Calculations on FeSi2 (space group Fm-3m) (-1% biaxial strain in the (111) plane) with PBEsol yield a DOS within ~0.2 eV of E_F of 0.859 states/eV per atom, a mean Fermi velocity ⟨v_F⟩ of 4.071 10⁵ m/s, a strain energy E_s of 1.311 meV per atom and a mean biaxial stress (tension positive) of -1.594 GPa.

With r2SCAN, we obtain for PbSnCd2Ge2P2As2 (space group No. 1) ((100) biaxial strain, ε = +1.6%) a V/N of 25.0 Å^3/atom.

With PET-OMAD-S (machine-learned potential), we obtain for PdTe5 (space group No. 10) (applied [100]–[010] shear of +1.8%) a strain energy E_s of 1.108 meV per atom and a tangential stress of 0.724 GPa.

Calculations on In2ScYN4 (space group No. 99) ((001) biaxial strain, ε = +2%) with SevenNet-l3i5+D3(BJ) (machine-learned potential) yield a lowest optical-branch frequency at the BZ center (negative for an imaginary mode) of 100.0 cm^-1.

Calculations on ScLa2Si2 (space group No. 71) with HSE06 yield a formation enthalpy of -0.75 eV per atom.

Calculations on GaCa5 (space group No. 123) with HISS yield a DOS within ~0.2 eV of E_F of 0.622 states/eV per atom.

With r²SCAN+D3(BJ), we obtain for InAl3P3N (space group P3m1) a V/N of 18.8 Å^3/atom.

With r2SCAN, we obtain for Cu3Pt (space group No. 65) (remark: without LO-TO splitting) an ω_max(Γ) of 257 cm^-1.

With BLYP+U, we obtain for FeAsO4 (space group No. 109) a maximum local spin moment of 4.432 μB. When FeAsO4 (P21/c) is measured, the ordered moment is 4.01 μB (for Fe, 4.2 K, time-of-flight neutron powder diffraction).

Calculations on V2Ta2CN3 (space group No. 25) with PBEsol (remark: doubtful: the average over energy may be far from the value at the Fermi level itself, and can even change the other way) yield a DOS within ~0.2 eV of E_F of 0.427 states/eV per atom.

Calculations on PbMgP2O8 (space group No. 12) (in the unit cell of MgSnP2O8) with HSE06 yield a computed E_g^dir of 2.946 eV.

With HSE06, we obtain for CdK2GeTe4 (space group No. 82) a V/N of 38.8 Å^3/atom.

With PET-MAD-S 1.6 (machine-learned potential), we obtain for Al5B2P2Sb5 (space group No. 160) a single-crystal elastic constant C44 of 33.66 GPa, a Poisson's ratio (Hill) of 0.280, a calculated Vickers hardness (empirical relation) of 5.068 GPa, a v_L (polycrystal) of 5.157 km s⁻¹, a transverse acoustic velocity v_T in polycrystalline form of 2.851 km s⁻¹ and a θ_D^el of 328.9 K.

Calculations on wurtz-kesterite ZnCu2SiS4 ([100] axis strained uniaxially by -1%) with DD-RSH-CAM yield a computed E_g^dir of 3.727 eV. In experiments on unstrained ZnCu2SiS4 (wurtz-stannite, Pmn21), the smallest direct gap is 3.48 eV (single crystal, E parallel to c, extrapolated to 0 K, piezoreflectance).

Calculations on Ti2Ge (space group No. 189) with HSE06 yield a DOS within ~0.2 eV of E_F of 0.433 states/eV per atom.

With PBEsol, we obtain for NiSrF6 (space group No. 166) (-4.5% biaxial (11-20) strain at constant perpendicular cell length) a lowest optical-branch frequency at the BZ center (negative for an imaginary mode) of -78.93 cm^-1, an average high-frequency dielectric constant of 3.649 and a long-wavelength refractive index n_∞ averaged over polarisation directions of 1.910.

Calculations on LaAlOTe2 (space group Pca21) with PBEsol yield a formation enthalpy of -1.68 eV per atom.

Calculations on Mg3ZnS3Se (space group No. 160) (+1.5% biaxial (11-20) strain at constant perpendicular cell length) with r2SCAN yield an ε_s of 7.4.

With HSE06, we obtain for SnY4N2S (space group No. 187) a computed energy band gap of 0.00 eV.

With SevenNet-l3i5 (machine-learned potential), we obtain for MoW4Ta (space group No. 2) a highest Γ-point phonon frequency of the simulation cell of 203.8 cm^-1.

Calculations on MoWSnS6 (space group No. 8) with MACE-MPA-0+D3(BJ) (machine-learned potential) yield a V/N of 19.5 Å^3/atom.

Calculations on BeNaP (space group No. 194) with LDA yield a computed energy band gap of 1.30 eV.

Calculations on Si2CGe (space group No. 42) with PBEsol yield a V/N of 16.3 Å^3/atom.

Calculations on Ga2Pt3Sr (space group No. 191) with PET-MAD-S 1.6 (machine-learned potential) yield a V/N of 18.4 Å^3/atom.

With PET-OMat-S (machine-learned potential), we obtain for Al6GaCuLa2 (space group No. 99) a formation enthalpy of -0.47 eV per atom.

With PBEsol, we obtain for Be2Sn2P3As (space group C2) (-2.4% biaxial strain in the (001) plane) (remark: without LO-TO splitting) an ω_max(Γ) of 628 cm^-1.

Calculations on Al4P3As (space group No. 160) with GFN1-xTB (tight binding) (remark: without LO-TO splitting) yield an ω_max(Γ) of 423 cm^-1.

With AM05, we obtain for Nb2SrBaO6 (space group No. 225) a lowest optical-branch frequency at the BZ center (negative for an imaginary mode) of 91.71 cm^-1.

With AM05, we obtain for Li2TaNbO6 (space group Amm2) (+1% biaxial strain in the (001) plane) a strain energy E_s of 1.061 meV per atom and a mean biaxial stress (tension positive) of 1.319 GPa.

With HSE06, we obtain for Ca2SrBaN8 (space group No. 3) a computed energy band gap of 0.00 eV.

With TM, we obtain for TlIrFeHf (space group No. 216) a formation enthalpy of -0.13 eV per atom.

Calculations on Co3Si (space group No. 194) ((10-10) biaxial strain, ε = +3%) with PBEsol yield a lowest optical-branch frequency at the BZ center (negative for an imaginary mode) of 10.36 cm^-1.